hybrid DFT (HSE06) run on orthorhombic NaO(110) slab (#64), 8.6 Å thick film finished: calculated smallest direct gap = 3.220 eV
DFT (r2SCAN) run on monoclinic Mg2Nb2O7(110) slab (#12), 5.2 Å thick film finished: calculated smallest direct gap = 4.151 eV
TASK run on monoclinic WMoSe2Te2 (#12) finished: calculated smallest direct gap = 1.421 eV
hybrid DFT (HSE06) run on monoclinic ZrS2 (#11) finished: calculated smallest direct gap = 2.104 eV
HSE12s run on trigonal RaPbTeO6(11-20) slab (#149), 5.5 Å thick film finished: calculated smallest direct gap = 3.647 eV
DFT (PBEsol) run on tetragonal CsRb4Br5 (#139) finished: calculated smallest direct gap = 4.198 eV
DFT (LDA) run on tetragonal SrH4N2 (#141) finished: calculated smallest direct gap = 2.222 eV
DFT (LDA) run on trigonal Tl2GeF6(11-20) slab (#164), 11.6 Å thick film finished: calculated smallest direct gap = 4.684 eV
hybrid DFT (HSE06) run on orthorhombic Al5As3Sb2(100) slab (#44), 8.3 Å thick film finished: calculated smallest direct gap = 1.643 eV
HSE12 run on trigonal PbI2 (#156), 2D sheet, layer count 3 finished: calculated smallest direct gap = 3.322 eV; vs observed: PbI2 (R-3m): band gap = 2.8 eV (film, 2 layers, scanning tunnelling spectroscopy)
N12 run on rhombohedral Ti2Ru3Sb2(11-20) slab (#160), 10.9 Å thick film (remark: doubtful: the gap is so narrow that the bands may be crossed or inverted) finished: calculated smallest direct gap = 0.156 eV
hybrid DFT (HSE06) run on monoclinic Ge3S2I2 (#12), 2D sheet, layer number N = 1 finished: calculated smallest direct gap = 1.692 eV
HISS run on orthorhombic NaH3O2 (#61), 2D sheet, layer count 2 finished: calculated smallest direct gap = 6.554 eV
HSE12s run on monoclinic Bi2Sb4Se3Te6 (#8), 2D sheet, layer count 2 finished: calculated smallest direct gap = 0.806 eV, hole mass (harmonic mean over directions) = 0.501 m_e
HISS run on orthorhombic MgNb2S4(001) slab (#58), 5.0 Å thick film finished: calculated smallest direct gap = 0.803 eV
DFT (r2SCAN) run on orthorhombic BaCa3Ge2(110) slab (#26), 13.0 Å thick film finished: calculated smallest direct gap = 0.567 eV
DFT (LDA) run on orthorhombic LaI3 (#63), 2D sheet, layer number N = 1 finished: calculated smallest direct gap = 2.126 eV
HSE03 run on rock-salt ZnO (Fm-3m), (110) surface, 4.5 Å film finished: calculated smallest direct gap = 0.312 eV; vs observed: bulk ZnO (wurtzite, P63mc): band gap = 3.37 eV (bulk)
hybrid DFT (HSE06) run on tetragonal RbLi2F3(100) slab (#139), 7.7 Å thick film finished: calculated smallest direct gap = 7.585 eV
vdW-DF3-opt2 run on trigonal InAl3N2As2(11-20) slab (#156), 9.1 Å thick film finished: calculated smallest direct gap = 0.176 eV
r²SCAN+D3(BJ) run on Sc2S3 (P-3m1), sheet, 1 layer finished: calculated smallest direct gap = 2.802 eV; vs observed: bulk Sc2S3 (Fddd): band gap = 2.53 eV (powder, diffuse reflection spectroscopy)
HSE12s run on rhombohedral CdAlSbSe (#160) finished: calculated smallest direct gap = 1.283 eV
HSEsol run on rhombohedral WS2, 2D sheet, layer count 2 finished: calculated smallest direct gap = 2.249 eV; vs observed: bulk WS2 (3R, R3m): smallest direct gap = 2.06 eV (77 K, A exciton transition energy, exciton binding not added)
HSE12s run on orthorhombic AlB2PAs2(100) slab (#44), 8.8 Å thick film finished: calculated smallest direct gap = 1.490 eV
PBEsol+D3(BJ) run on tetragonal Cs2SbOF5(100) slab (#107), 9.5 Å thick film finished: calculated smallest direct gap = 3.244 eV
hybrid DFT (HSE06) run on TaOsSb (F-43m), (110) surface, 8.7 Å film finished: calculated smallest direct gap = 0.593 eV
hybrid DFT (HSE06) run on monoclinic BaTiS4(001) slab (#15), 11.1 Å thick film finished: calculated smallest direct gap = 2.287 eV
DFT (LDA) run on trigonal Zr3SSe5 (#157), 2D sheet, layer count 2 finished: calculated smallest direct gap = 1.090 eV
hybrid DFT (HSE06) run on orthorhombic Na3Sr2CaSb2Bi (#38) finished: calculated smallest direct gap = 1.295 eV, hole mass (harmonic mean over directions) = 0.291 m_e
hybrid DFT (HSE06) run on HgS (Pmmn), (001) surface, 12.4 Å film finished: calculated smallest direct gap = 0.225 eV; vs observed: bulk HgS (hexagonal, P3121): band gap = 2.0 eV (300 K)
hybrid DFT (HSE06) run on tetragonal SrCu2SiS4(100) slab (#121), 12.3 Å thick film finished: calculated smallest direct gap = 2.608 eV; vs observed: bulk SrCu2SiS4 (P31): smallest direct gap = 3.4 eV (powder, diffuse reflectance)
DFT (LDA) run on trigonal Lu2O2Se (#164) finished: calculated smallest direct gap = 1.980 eV